formula & symmetry & case & theory & remark & result & measured \\
\hline
Mg2Zn3S2Te3 & R3m & - & TM & - & calculated bandgap 0.84 eV & - \\
Sc2GeSe4 & C2/m & - & MACE-MPA-0 (machine-learned potential) & - & atomic volume 24.7 Å³ per atom & - \\
C14H24Si2 & C2/m & at 2 GPa & AK13 & doubtful & conduction-band effective mass 3.69 m_0 & - \\
RuCu4Au4 & I4/mmm & - & r2SCAN+rVV10 & doubtful: it includes the strain energy of another functional's geometry & ΔE_f 0.14 eV atom⁻¹ & - \\
gahnite (zinc aluminate) & - & +1.2% biaxial strain in the (111) plane & GW (G0W0@r2SCAN) & - & calculated E_g^dir 6.601 eV & - \\
A15 Cr3Rh & Pm-3n & - & HISS & - & atomic volume 11.9 Å³ per atom & - \\
VCu5 & Cmmm & - & r²SCAN & - & ΔE_f 0.11 eV atom⁻¹ & - \\
C14H4S12 & P2_1 & -2.4% uniaxial strain along [100] & r2SCAN+D4 & - & atomic volume 15.8 Å³ per atom & unstrained C14H4S12 (P21): volume 16.21 Å³/atom (210 K, diffraction) \\
Tl3AgH4 & Imm2 & on the lattice of Cs3AgH4 & r²SCAN & - & hole eff. mass (directional harmonic avg.) 0.586 m_0 & - \\
AgAu3Sb & C2/c & - & r²SCAN & - & lowest optical-branch frequency at the BZ center (negative for an imaginary mode) 13.54 cm⁻¹ & - \\
ordered TaW0.2Mo0.8 & P4/mmm & - & GAM & - & atomic volume 16.9 Å³ per atom & - \\
Bi3Sb2Se2 & C2/m & - & r²SCAN & - & average of the 5 shortest interatomic distances from the Se site 3.125 Å & - \\
Nb8Ru3Zn & P4/mmm & - & MACE-MPA-0 (machine-learned potential) & - & ΔE_f -0.10 eV atom⁻¹ & - \\
GaSiGe2C3N & Pm & - & PET-MAD-S 1.6+D3(BJ) (machine-learned potential) & - & atomic volume 11.3 Å³ per atom & - \\
GaAl4N2P3 & R3m & -0.8% biaxial strain in the (10-10) plane & HSE & - & calculated bandgap 0.49 eV & - \\
Nb4Cr & I4/m & - & MS2 & - & N(E) within ~0.2 eV of E_F 1.235 states/eV per atom & - \\